DFT results

Compound	Space group	Method	Theoretical lowest direct band-gap energy E_dir [eV]	experiment
α-quartz SiO₂	P3₂21	DFT-LDA	6.221	SiO2 (P42/mnm): optical gap = 8.75 eV (single crystal, 290 K, optical absorption threshold)